MS2 run on Nb2MoRh in Fm-3m finished: formation energy = -0.18 eV/atom
r2SCAN+rVV10 run on TiHf2S2Se4 in C2 finished: lowest optical phonon at the zone centre (negative if imaginary) = 57.13 cm⁻¹
r2SCAN meta-GGA run on HfSn2GeO8 in Cmmm finished: hole mass (harmonic mean over directions) = 1.700 m_e
HSE06 hybrid DFT run on Nb2ZnC in P63/mmc, +2% equibiaxial strain in (10-10), other strain components zero finished: density of states within about 0.2 eV of the Fermi level = 0.249 states/eV per atom, energy relative to the unstrained cell = 12.39 meV/atom, mean in-plane stress, positive in tension = 6.863 GPa
GFN1-xTB (tight binding) run on TiWS2Se2 in P-3m1, pressure: 6 GPa finished: volume = 15.7 Å³/atom
HSE06+D3 run on BSeF in Amm2 finished: calculated smallest direct gap = 3.518 eV
r2SCAN+SOC run on La3ZnIn2 in P4/mmm, (001) in-plane biaxial strain of +0.75% finished: volume = 29.6 Å³/atom
r2SCAN meta-GGA run on L10 TaIr, under uniaxial strain of +0.5% in the [100] direction finished: volume = 15.9 Å³/atom; vs observed: unstrained TaIr (Pmma): volume = 15.47 Å³/atom (diffraction)
HLE17 run on HfSnO4 in C2/c, (100) in-plane biaxial strain of +1.5% finished: calculated smallest direct gap = 3.560 eV
PET-MAD-S 1.6 (machine-learned potential) run on W4Nb3Mo in Cm, (001) in-plane biaxial strain of -0.75% (remark: without LO-TO splitting) finished: highest zone-center phonon frequency = 235 cm-1
r2SCAN meta-GGA run on PtAu5 in C2/m, pressure: 12 GPa finished: density of states within about 0.2 eV of the Fermi level = 0.320 states/eV per atom
HSE06 hybrid DFT run on Fr2MoOCl5 in I4mm finished: calculated band gap = 2.73 eV
HSE06 hybrid DFT run on La2ZnGe in Fm-3m finished: lowest optical phonon at the zone centre (negative if imaginary) = 110.3 cm⁻¹
GGA-PBEsol run on Cu4ZrS4 in I-42m finished: volume = 17.8 Å³/atom
HSE06 hybrid DFT run on ordered MgS0.5Se0.5 in P3m1 finished: calculated smallest direct gap = 3.889 eV
optB86b-vdW run on Mg2SbN in R-3m finished: density of states within about 0.2 eV of the Fermi level = 0.132 states/eV per atom
HSE06 hybrid DFT run on CoIr3Ni in Cm finished: density of states within about 0.4 eV of the Fermi level = 0.551 states/eV per atom, spin polarisation near the Fermi level = 4.11 %, largest spin moment on one atom = 2.333 μB
GGA-PBEsol run on Hg2Sn2Bi3As in C2 (remark: doubtful: the cell and its end members may not have kept one structure) finished: energy of mixing from HgSnAs2 and HgSnBi2 in the I-42d structure = -6.579 meV/atom
rev-vdW-DF2 run on Li6Ag2B in Fm-3m finished: calculated band gap = 0.00 eV
mBJ run on Pb2SnSSe2 in P-3m1, +2% biaxial strain in the (10-10) plane finished: calculated smallest direct gap = 0.646 eV
MACE-MPA-0 (machine-learned potential) run on Ti4CuAl5 in P-6m2 finished: elastic constant C44 = 78.55 GPa, Poisson's ratio (Hill average) = 0.302, longitudinal speed of sound in a polycrystal = 6.496 km/s, transverse speed of sound in a polycrystal = 3.458 km/s, elastic Debye temperature = 457.3 K
GGA-PBEsol run on VAu in P4/nmm, pressure: 16 GPa finished: density of states within about 0.2 eV of the Fermi level = 1.146 states/eV per atom, mean Fermi velocity = 2.399 10⁵ m/s, spin polarisation near the Fermi level = 9.32 %, largest spin moment on one atom = 0.268 μB
r2SCAN meta-GGA run on Li2TlBiO4 in I-42m finished: static dielectric constant = 22.8
HSEsol run on Sc4AuCu3 in P4/mmm, with the lattice vectors of Sc4AuZn3 finished: calculated band gap = 0.00 eV
rev-vdW-DF2 run on Ca2SCl2 in R-3m finished: mean electron effective mass = 0.82 m_e
r2SCAN meta-GGA run on Hf2WRu in P4/mmm finished: resistivity times mean free path, ρλ (in the basal plane) = 6.912 10⁻¹⁶ Ω m², resistivity times mean free path, ρλ (along c) = 9.528 10⁻¹⁶ Ω m²
HISS run on TiNiB4 in Cmmm finished: calculated band gap = 0.00 eV
DFT-LDA run on ordered Cd0.25Zn0.75Te in P-4m2 finished: volume = 28.5 Å³/atom
r2SCAN meta-GGA run on LaCd5 in P6/mmm finished: resistivity times mean free path, ρλ (along c) = 16.32 10⁻¹⁶ Ω m²
r2SCAN meta-GGA run on Y4RuCu3 in P4/mmm finished: density of states within about 0.2 eV of the Fermi level = 0.631 states/eV per atom
GFN1-xTB (tight binding) run on B2PAs in I-42d, (100) in-plane biaxial strain of -0.8% finished: volume = 12.4 Å³/atom
r2SCAN meta-GGA run on lanthanum scandium oxide (LaScO3) in P21/m finished: lowest optical phonon at the zone centre (negative if imaginary) = 103.1 cm⁻¹, mean lattice thermal conductivity at 300 K = 5.851 W/(m K), mean lattice thermal conductivity at 300 K with a single isotope of each element = 5.853 W/(m K)